{"formula": "tetragonal Ba3ZrTi2O9", "sg": "P4/mmm", "case": "shear strain of +1.5% between the [110] and [001] directions", "xc": "r²SCAN", "average nearest-neighbor distance [angstrom]": 2.167, "shortest Zr–neighbor distance in the first coordination shell [angstrom]": 2.042, "first-shell Zr bond distance (max.) [angstrom]": 2.152}
{"formula": "orthorhombic Li2PdO2", "sg": "Immm", "case": "-1.5% uniaxial deformation along [010]", "xc": "GGA-PBEsol", "first-shell Li bond distance (max.) [angstrom]": 2.045, "mean transverse strain ε_trans [%]": 0.295}
{"formula": "cubic MgRh2Al", "sg": "Fm-3m", "xc": "r²SCAN", "D(E) averaged from about 0.2 eV below to about 0.2 eV above EF [states/eV per atom]": 0.263, "average vF [10⁵ m/s]": 8.826}
{"formula": "hexagonal LaCu5", "sg": "P6/mmm", "case": "at the lattice parameters of LaIr5", "xc": "GGA-PBEsol", "D(E) averaged from about 0.2 eV below to about 0.2 eV above EF [states/eV per atom]": 0.664}
{"formula": "tetragonal BaPbSn2O6", "sg": "P4/mmm", "xc": "GGA-PBEsol", "E_f [eV atom⁻¹]": -1.9}
{"formula": "A-type Lu2O3", "sg": "P-3m1", "xc": "SCAN", "mean atomic volume [Å³/atom]": 13, "observed": "Lu2O3 (I213): volume = 14.02 Å³/atom (diffraction)"}
{"formula": "cuprite (red copper oxide)", "case": "(110) plane strained biaxially by +0.8%", "xc": "DFT-LDA", "theoretical energy band gap [eV]": 0.4, "observed": "unstrained Cu2O (cuprite, Pn-3m): band gap = 2.06 eV"}
{"formula": "monoclinic SnSi3O8", "sg": "C2/m", "case": "9 GPa", "xc": "HSE", "theoretical energy band gap [eV]": 5.7}
{"formula": "tetragonal barium metatitanate", "xc": "rSCAN", "theoretical smallest direct gap [eV]": 2.633, "observed": "smallest direct gap = 3.05 eV (298 K, optical absorption)"}
{"formula": "ScTaAg2Ga2", "sg": "Pmc21", "xc": "MACE-MPA-0 (machine-learned potential)", "polycrystalline shear modulus in the Voigt-Reuss-Hill approximation [GPa]": 39.23, "E_Hill [GPa]": 105.9, "Voigt-Reuss-Hill Poisson ratio ν_VRH": 0.350, "polycrystalline longitudinal sound velocity [km s⁻¹]": 4.337, "polycrystalline transverse sound velocity [km s⁻¹]": 2.082, "elastic Debye temperature θD [K]": 267.1}
{"formula": "AsI3", "case": "sheet", "xc": "HSE", "theoretical energy band gap [eV]": 2.9}
{"formula": "orthorhombic Sr2IrO2S2", "sg": "Imm2", "xc": "MACE-MPA-0 (machine-learned potential)", "mean atomic volume [Å³/atom]": 19}
{"formula": "trigonal WMo3Se2Te6", "sg": "P3m1", "case": "+0.75% uniaxial deformation along [0001]", "xc": "rVV10", "a-axis length [angstrom]": 3.533, "unit-cell parameter c [angstrom]": 28.18, "D_calc [g cm⁻³]": 7.607, "average nearest-neighbor distance [angstrom]": 2.706, "shortest W–neighbor distance in the first coordination shell [angstrom]": 2.606, "first-shell W bond distance (max.) [angstrom]": 2.765}
{"formula": "orthorhombic TaWCN", "sg": "Pmn21", "xc": "DFT-LDA", "E_f [eV atom⁻¹]": -0.8}
{"formula": "monoclinic Pd7Ga3", "sg": "C2/m", "case": "(001) plane strained biaxially by -3%", "xc": "PET-OMAD-S (machine-learned potential)", "total energy per atom referenced to zero strain [meV atom⁻¹]": 22.36, "mean biaxial stress (tension positive) [GPa]": -8.489}
{"formula": "trigonal InGaAs2", "sg": "P3m1", "xc": "GGA-PBE", "mean atomic volume [Å³/atom]": 27}